HfV4Zr (No. 216) was studied in r2SCAN meta-GGA (remark: without LO-TO splitting), where its maximum zone-center phonon frequency (no LO-TO splitting) equals 231 cm^-1.

When unstrained MgO3Si (R-3) is measured, the highest zone-centre phonon is 802 cm⁻¹ (powder, 293 K, Raman spectroscopy). Within rigid-ion Morse (force field), akimotoite (MgO3Si) (No. 148) (shear strain of +2.25% between the [11-20] and [0001] directions) (remark: without LO-TO splitting) is found to have a maximum zone-center phonon frequency (no LO-TO splitting) of 920 cm^-1.

AsCu3O2Se2 (No. 5) was studied in DFT (PBEsol) (remark: without LO-TO splitting), where its maximum zone-center phonon frequency (no LO-TO splitting) equals 680 cm^-1.

Within r2SCAN meta-GGA, Cs2FI3V (No. 71) (under uniaxial strain of +2% in the [010] direction) (remark: without LO-TO splitting) is found to have a maximum zone-center phonon frequency (no LO-TO splitting) of 272 cm^-1.

Cu3Sn4 (C2/m) (on the lattice of Au3Sn4) was studied in DFT (PBEsol) (remark: without LO-TO splitting), where its maximum zone-center phonon frequency (no LO-TO splitting) equals 133 cm^-1.

Within DFT (PBEsol), InMg2Ru (No. 194) (remark: without LO-TO splitting) is found to have a maximum zone-center phonon frequency (no LO-TO splitting) of 311 cm^-1.

NbSSe3Ti (No. 156) was studied in rVV10 (remark: without LO-TO splitting), where its maximum zone-center phonon frequency (no LO-TO splitting) equals 337 cm^-1.

Within r2SCAN meta-GGA, NaCaLuH6 (P-6) (at 10 GPa) (remark: without LO-TO splitting) is found to have a maximum zone-center phonon frequency (no LO-TO splitting) of 1416 cm^-1.

Al3B2P3As2 (R3m) (-0.75% biaxial strain in the (0001) plane) was studied in MACE-MPA-0 (machine-learned potential) (remark: without LO-TO splitting), where its maximum zone-center phonon frequency (no LO-TO splitting) equals 550 cm^-1.

Within PET-OMAD-S (machine-learned potential), Cu2HgSe4Si (No. 121) (remark: without LO-TO splitting) is found to have a maximum zone-center phonon frequency (no LO-TO splitting) of 401 cm^-1.

AlAs3Ga4N2 (No. 5) (8 GPa) was studied in DFT (PBEsol) (remark: without LO-TO splitting), where its maximum zone-center phonon frequency (no LO-TO splitting) equals 656 cm^-1.

B2CaO6Si (No. 148) (+2% (11-20) biaxial strain, out-of-plane dimension fixed) was studied in r2SCAN meta-GGA (remark: without LO-TO splitting), where its maximum zone-center phonon frequency (no LO-TO splitting) equals 1243 cm^-1.

Within MACE-MPA-0 (machine-learned potential), Sc2RhPd (P4/mmm) (remark: without LO-TO splitting) is found to have a maximum zone-center phonon frequency (no LO-TO splitting) of 243 cm^-1.

MgO6Zn5 (No. 164) was studied in r2SCAN+D4 (remark: without LO-TO splitting), where its maximum zone-center phonon frequency (no LO-TO splitting) equals 623 cm^-1.

Within r2SCAN meta-GGA, As4Ge2K3Rb (No. 8) (remark: without LO-TO splitting) is found to have a maximum zone-center phonon frequency (no LO-TO splitting) of 271 cm^-1.

Within r2SCAN+rVV10, MoS2Se2Sn (No. 187) (lattice fixed to that of TiMoS2Se2) (remark: without LO-TO splitting) is found to have a maximum zone-center phonon frequency (no LO-TO splitting) of 404 cm^-1.

Bi3GaO (Pm-3m) was studied in MACE-MPA-0 (machine-learned potential) (remark: without LO-TO splitting), where its maximum zone-center phonon frequency (no LO-TO splitting) equals 156 cm^-1.

Within SevenNet-l3i5 (machine-learned potential), Mo2Nb (No. 63) (2 GPa) (remark: without LO-TO splitting) is found to have a maximum zone-center phonon frequency (no LO-TO splitting) of 218 cm^-1.

CuLaSi3 (No. 107) was studied in HSE12s (remark: without LO-TO splitting), where its maximum zone-center phonon frequency (no LO-TO splitting) equals 367 cm^-1.

CuAlTe2 (I-42d) (+3% biaxial strain in the (100) plane, other dimensions held) was studied in MACE-MPA-0+D3(BJ) (machine-learned potential) (remark: without LO-TO splitting), where its maximum zone-center phonon frequency (no LO-TO splitting) equals 288 cm^-1.

NaBiTi2O6 (R3) was studied in HSE03+SOC (remark: without LO-TO splitting), where its maximum zone-center phonon frequency (no LO-TO splitting) equals 839 cm^-1.

Within r2SCAN meta-GGA, GaInO4Zn (No. 160) (under uniaxial strain of -2% in the [0001] direction) (remark: without LO-TO splitting) is found to have a maximum zone-center phonon frequency (no LO-TO splitting) of 668 cm^-1.

InTe (Fm-3m) (+1.2% biaxial strain in the (111) plane) was studied in HSE06 hybrid DFT (remark: doubtful: the k-mesh, or the interpolation on it, may be too coarse; without LO-TO splitting), where its maximum zone-center phonon frequency (no LO-TO splitting) equals 79 cm^-1.

Within DFT (PBEsol), Cu2GaInTe4 (No. 121) ((001) in-plane biaxial strain of +1.5%) (remark: without LO-TO splitting) is found to have a maximum zone-center phonon frequency (no LO-TO splitting) of 208 cm^-1.

Within DFT (PBEsol), GeIrNiSi (No. 26) (remark: without LO-TO splitting) is found to have a maximum zone-center phonon frequency (no LO-TO splitting) of 399 cm^-1.

LiCaIrH6 (F-43m) was studied in DFT (PBEsol) (remark: without LO-TO splitting), where its maximum zone-center phonon frequency (no LO-TO splitting) equals 2059 cm^-1.

OPb2SnSr (No. 123) (lattice fixed to that of Ba2SrSnO) was studied in vdW-DF-cx (remark: without LO-TO splitting), where its maximum zone-center phonon frequency (no LO-TO splitting) equals 209 cm^-1.

Within rigid-ion Morse (force field), Ba2ZrGeO6 (P4/mmm) (remark: without LO-TO splitting) is found to have a maximum zone-center phonon frequency (no LO-TO splitting) of 897 cm^-1.

Si6VW2 (No. 21) was studied in DFT (PBEsol) (remark: without LO-TO splitting), where its maximum zone-center phonon frequency (no LO-TO splitting) equals 452 cm^-1.

BrCoO6Sr (No. 149) (lattice fixed to that of SrCoO6I) was studied in r2SCAN meta-GGA (remark: without LO-TO splitting), where its maximum zone-center phonon frequency (no LO-TO splitting) equals 685 cm^-1.

Mn4NbTi (No. 216) (lattice fixed to that of HfTiMn4) was studied in DFT (PBEsol) (remark: without LO-TO splitting), where its maximum zone-center phonon frequency (no LO-TO splitting) equals 348 cm^-1.

Within DFT (PBEsol), Al3Ga2InSb6 (No. 156) (+2% (11-20) biaxial strain, out-of-plane dimension fixed) (remark: without LO-TO splitting) is found to have a maximum zone-center phonon frequency (no LO-TO splitting) of 305 cm^-1.